Q: What does PBE give for Sc5YN6 in P2/m?
A: The ΔE_f is -1.85 eV/atom.

Task: estimate the PBEsol result for SnTa3 in Pm-3n.
Answer: cell volume per atom 18.2 Å3/atom
In experiments on it, the volume is 18.36 Å³/atom (diffraction).

Q: What does LDA give for the (001) surface of Fe3Ni2 in Immm (19.7 Å film)?
A: The density of states within about 0.2 eV of the Fermi energy is 1.154 states/eV per atom, the spin polarization near the Fermi level is -19.63 % and the maximum site-projected spin moment is 2.442 μ_B.

Task: estimate the PBE result for a Ge substitutional on Ga (Ge_Ga) in GaBP2 in P3m1 (1 of 9 replaced) (remark: doubtful: it includes the strain energy of another functional's geometry).
Answer: substitution energy E_sub 1.30 eV

Task: estimate the r2SCAN result for the antifluorite Li2Se (111) surface (17.4 Å thick film).
Answer: conduction band minimum below the vacuum level 1.07 eV

Task: estimate the PBEsol result for the ordered CdSe0.25Te0.75 (010) surface in Cm (6.9 Å thick film).
Answer: ionisation energy 5.57 eV

Task: estimate the PET-OMAD-S+D3(BJ) (machine-learned potential) result for zinc-blende GaP in F-43m.
Answer: cell volume per atom 19.5 Å3/atom
In the lab, it shows a volume of 20.24 Å³/atom (diffraction).

Q: What does PBE+D3 give for Ga2Au in Fm-3m?
A: The density of states within about 0.2 eV of the Fermi energy is 0.325 states/eV per atom and the mean carrier speed at the Fermi energy is 11.25 10⁵ m/s.

Task: estimate the PBEsol result for neutral Ti on the Al site (Ti_Al) (next to 8 Al, 2 Ti and 2 W) in Al6WTi in C2/m (relative to the pure elements, supercell of 24 atoms).
Answer: formation enthalpy 0.03 eV

Q: What does r2SCAN give for a (001)-oriented film of CuCa2O3 (approximately 12 Å thick, with Sr on the outermost Ca sites)?
A: The vacuum work function is 1.97 eV.

Q: What does HSE06@PBE give for the (110) surface of beta-Y2Si2O7 in C2/m (16.3 Å film)?
A: The computed VBM–CBM gap is 5.89 eV.

Q: What does PBEsol give for neutral Cd on the Zn site (Cd_Zn) (site 2 of 2) in ordered Zn0.75Cd0.25As2 in C222 (relative to the pure elements, supercell of 24 atoms)?
A: The formation enthalpy is 0.16 eV.

Task: estimate the PBE result for the ordered Ta0.5Nb0.5Al3 (010) surface in C2/m (7.7 Å thick film).
Answer: average nearest-neighbor distance ⟨d_NN⟩ 2.708 Å, z_max − z_min of the slab's atomic positions 5.847 Å and smallest interatomic separation 2.676 Å

Q: What does PBEsol give for the (100) surface of Ga4AlP5 in Imm2 (3.9 Å film)?
A: The ionisation energy is 5.74 eV.

Q: What does LDA+U give for MgSn3O4 in P-1?
A: The cell volume per atom is 16.4 Å3/atom.

Q: What does PBE+D4 give for the ordered In0.5Ga0.5Sb (010) surface in Cm (11.4 Å thick film)?
A: The vacuum work function is 4.32 eV.

Q: What does PBEsol+D3(BJ) give for a 2D sheet of α-SnO (N = 5 layers)?
A: The ionisation energy is 4.24 eV.
In the lab, SnO (P4/nmm) shows an ionisation energy of 4.65 eV (film, p-type, measured in air, photoelectron spectroscopy in air).

Task: estimate the optB88-vdW result for Zn2Ni7CoLa2 in P-6m2.
Answer: net magnetization 0.11 μB per atom

Q: What does PBEsol give for Zn4CdMgO6 in R3?
A: The cell volume per atom is 12.4 Å3/atom.

Task: estimate the PBEsol result for SnSi4GeC6 in Cm.
Answer: cell volume per atom 11.5 Å3/atom

Task: estimate the PBE result for ordered PtGe0.5Si0.5 in P2_1/m.
Answer: lattice parameter along the a axis 5.733 Å, unit-cell edge length b 3.686 Å, unit cell dimension c 6.114 Å and cell angle beta (conventional cell) 90.34 degrees

Q: What does revPBE give for a neutral Se-on-Pb antisite (next to 2 S and 4 Se) in Pb2SSe in P4/mmm (32-atom cell) (remark: doubtful: the moment doesn't fit the electron count, so bands are partly filled on this k-mesh)?
A: The total spin moment m_s of the cell is 0.667 μ_B and the maximum site-projected spin moment is 0.252 μ_B.

Q: What does PBEsol give for a neutral Cu vacancy (V_Cu) in Al3CuNi2 in Cmmm (24 atoms/cell)?
A: The density of states within about 0.4 eV of the Fermi energy is 0.321 states/eV per atom.

Q: What does PBEsol give for a P substitutional on C (P_C) (site 1 of 3) in Al2NbTi4C3 in R3m (1 of 12 replaced)?
A: The substitution energy E_sub is 1.52 eV.